Simulation summary

According to PET-OMAD-S (machine-learned potential), ordered Cs0.5K0.25Rb0.25Mg0.5Cd0.5Sb (Fmm2, no. 42) (+2.4% uniaxial strain along [100]) has a volume per atom of 34.2 Å³ per atom.
According to DFT-PBEsol, Cs2RbMnO4 (Imm2, no. 44) (spins parallel) has a volume per atom of 22.2 Å³ per atom.
According to SOGGA11, YC (P-6m2, no. 187) has a volume per atom of 16.7 Å³ per atom.
According to DFT-r2SCAN, ordered RbTa0.75Nb0.25O3 (Im-3m, no. 229) has a volume per atom of 13.2 Å³ per atom.
At the DFT-r2SCAN level, Sn3Pb3STe5 (Cm, no. 8) shows a volume per atom of 33.0 Å³ per atom.
According to DFT-r2SCAN, CmPt2 (Fd-3m) (at 3 GPa) has a volume per atom of 18.7 Å³ per atom.
According to PET-OMat-S (machine-learned potential), Hf5MoCo4 (P4/mmm, no. 123) has a volume per atom of 16.2 Å³ per atom.
At the SevenNet-0 (machine-learned potential) level, V6Cu3Ag (Amm2, no. 38) (remark: doubtful: it relaxed to a cell whose proportions differ from the given one's by over 8%) shows a volume per atom of 13.6 Å³ per atom.
At the PET-OMat-S (machine-learned potential) level, Sn5Pb4Si3 (P3m1) (+3% biaxial strain in the (11-20) plane) shows a volume per atom of 35.6 Å³ per atom.
At the DFT-PBEsol level, V7Cu (I4/mmm, no. 139) shows a volume per atom of 12.8 Å³ per atom.
At the SevenNet-l3i5+D3(BJ) (machine-learned potential) level, 3R-GaSe shows a volume per atom of 24.5 Å³ per atom. In experiments on GaSe (P63/mmc), the volume is 24.24 Å³/atom (diffraction).
According to PET-OMat-S (machine-learned potential), ordered La2Zn0.5Cd0.5As4 (I-42m, no. 121) (+0.5% uniaxial strain along [100]) has a volume per atom of 25.0 Å³ per atom.
According to MACE-MPA-0 (machine-learned potential), Ba2BiVN4 (P4mm, no. 99) has a volume per atom of 18.1 Å³ per atom.
According to DFT-HSE06, CaCo2Sn2 (I4/mmm, no. 139) has a volume per atom of 19.6 Å³ per atom.
At the DFT-r2SCAN level, ordered In0.4Ga0.6As0.4Sb0.6 (Imm2, no. 44) shows a volume per atom of 28.7 Å³ per atom.
According to DFT-PBEsol, BaPb2 (P-3m1, no. 164) has a volume per atom of 36.3 Å³ per atom.